Computed values

BEEF-vdW gives CO (carbon monoxide) (Pnma) (under an applied pressure of 1 GPa) a mean electron mass of 1.45 electron masses.
r²SCAN+rVV10 predicts that RhSBr (P3m1) has a bulk modulus of 41 GPa.
r²SCAN+D3(BJ) predicts that C12H12Br4CuN2 (P-1) (under an applied pressure of 2 GPa) has a volume of 11 Å³ per atom. When C12H12Br4CuN2 (P-1) at ambient pressure is measured, the volume is 12.62 Å³/atom (120 K, diffraction).
PBEsol gives Ga2SiO5 (Pnma) (at 6 GPa) a volume of 11 Å³ per atom.
PBEsol gives gamma-caesium lead iodide (Pnma) (under biaxial strain of +1.5% in the (001) plane) a theoretical smallest direct gap of 2.392 eV.
HSE06 gives CaBi2NbO6 (R3) a theoretical band gap of 0.0 eV.
PET-MAD-S 1.6 (machine-learned potential) gives TaNb2N3 (R32) a shear modulus (Hill average) of 209.7 GPa, a Young's modulus (Hill average) of 495.8 GPa, an elastic constant C11 of 511.5 GPa, an elastic constant C12 of 134.2 GPa, an elastic constant C13 of 100.4 GPa and an elastic constant C33 of 656.3 GPa.
PET-OMat-S (machine-learned potential) gives NiCo2Si2 (Pmma) a volume of 12 Å³ per atom.
optB88-vdW gives Co3Zn2B2 (Cmmm) (spins ferromagnetic) a theoretical band gap of 0.0 eV.
PBEsol predicts that a sheet of CrOCl has a largest spin moment on one atom of 2.389 μB.
PBEsol predicts that Fe6CoPt2Mn (P4mm) has a theoretical band gap of 0.0 eV.
HSE06 gives chalcopyrite-type zinc germanium diphosphide a theoretical smallest direct gap of 2.093 eV and a hole mass (harmonic mean over directions) of 0.256 m_e. Experimentally, ZnGeP2 (I-42d) has a smallest direct gap of 2.34 eV (chalcopyrite, 298 K, at Gamma) and a hole mass of 0.5 m_e (chalcopyrite).
vdW-DF-C09 predicts that In2B3N3P2 (R3m) has a density of states within about 0.2 eV of the Fermi level of 0.158 states/eV per atom.
PET-OMAD-S (machine-learned potential) gives ZrW2TiC4 (C2/m) (under biaxial strain of +2.4% in the (001) plane) a volume of 11 Å³ per atom.
HSE06+D3 predicts that C18H10Cl2Bi2 (P21/c) (remark: doubtful) has a hole mass (harmonic mean over directions) of 2.506 m_e.
PBEsol gives Cs2UO2Cl4 (C2/m) (+3% biaxial strain in the (010) plane) (remark: without LO-TO splitting) a top optical phonon of 881 cm⁻¹. Experiment gives unstrained Cs2UO2Cl4 (C2/m) a highest zone-centre phonon of 922 cm⁻¹ (infrared spectroscopy).